We ran DFT (PBEsol) on Cs₂LiInCl₆ (space group R-3m) ((0001) plane strained biaxially by +0.8%) and found that its calculated min. direct gap is 3.343 eV.

We ran DFT-LDA on O3-type NaCoO₂ and found that its calculated min. direct gap is 0.849 eV.

We ran GW (G0W0@PBE) on LaScSi₂O₇ (space group C2) and found that its calculated min. direct gap is 7.798 eV.

We ran PBE0 on InGa5P2As4 (space group Pm) and found that its calculated min. direct gap is 2.107 eV.

When Sc₃InN₄ (space group C2/m) is calculated with PBE0, the calculated min. direct gap is 3.142 eV.

We ran PBE0@PBE on HfSnO4 (space group Cmmm) and found that its calculated min. direct gap is 4.651 eV.

When Zr₂N₂O (space group P2₁/m) ((001) plane strained biaxially by +1.5%) is calculated with DFT (PBE), the calculated min. direct gap is 1.587 eV.

We ran HSE06 hybrid DFT on GeZrO₄ (space group Cmmm) and found that its calculated min. direct gap is 3.105 eV.

We ran HSE06@PBE on CsRbZrF₆ (space group P-3m1) (uniaxial strain ∥ [1-100]: -1.5%) and found that its calculated min. direct gap is 9.586 eV.

We ran DFT (PBE) on Ba₄CaSn₅O₁₅ (space group P4/mmm) and found that its calculated min. direct gap is 1.275 eV.

When SnGeSeS₃ (space group P1) (uniaxial strain ∥ [001]: -1.5%) is calculated with GW (G0W0@PBE), the calculated min. direct gap is 2.879 eV.

We ran PBE0@PBE on LiNaO (space group P4/nmm) ((001) plane strained biaxially by -2.4%) and found that its calculated min. direct gap is 5.911 eV.

We ran DFT (PBEsol) on InGaAl₂Se₆ (space group R3) (uniaxial strain ∥ [11-20]: -1%) and found that its calculated min. direct gap is 0.349 eV.

We ran r2SCAN meta-GGA on β-SnSe (space group Cmcm) and found that its calculated min. direct gap is 0.549 eV. Measurements on SnSe (orthorhombic layered Pmcn, Pnma) find a smallest direct gap of 1.05 eV (300 K, polarised white-light reflection/transmission).

When Zn5Se2Te3 (space group Cm) is calculated with HSE06@PBE, the calculated min. direct gap is 1.709 eV.

We ran PBE0@PBE on SrAl2ZrO6 (space group R32) and found that its calculated min. direct gap is 6.117 eV.

We ran GW (G0W0@PBE) on CaS (space group P6₃/mmc) and found that its calculated min. direct gap is 4.409 eV. In the lab, CaS (phase not stated) shows a smallest direct gap of 5.34 eV (2 K, at X).

We ran SCAN on SrBaZr₂O₆ (space group P4/mmm) (uniaxial strain ∥ [100]: +1.5%) and found that its calculated min. direct gap is 4.029 eV.

We ran DFT (PBE) on BaZnAsF (space group P4/nmm) (uniaxial strain ∥ [100]: -2.4%) and found that its calculated min. direct gap is 0.265 eV.

When InGaSSe (space group P3m1) ((0001) plane strained biaxially by +1.5%) is calculated with GLLB-SC, the calculated min. direct gap is 1.089 eV.

When Mo₂SSe₂Te (space group P3m1) is calculated with PBE0@PBE, the calculated min. direct gap is 2.087 eV.

When Cu₄In₃GaO₈ (space group P2/m) (uniaxial strain ∥ [100]: +2%) is calculated with HSE06 hybrid DFT, the calculated min. direct gap is 1.919 eV.

We ran DFT (PBEsol) on NaBiSeTe (space group P3m1) and found that its calculated min. direct gap is 0.981 eV.

When Al₃PAs₂ (space group P3m1) is calculated with HSE06 hybrid DFT, the calculated min. direct gap is 2.861 eV.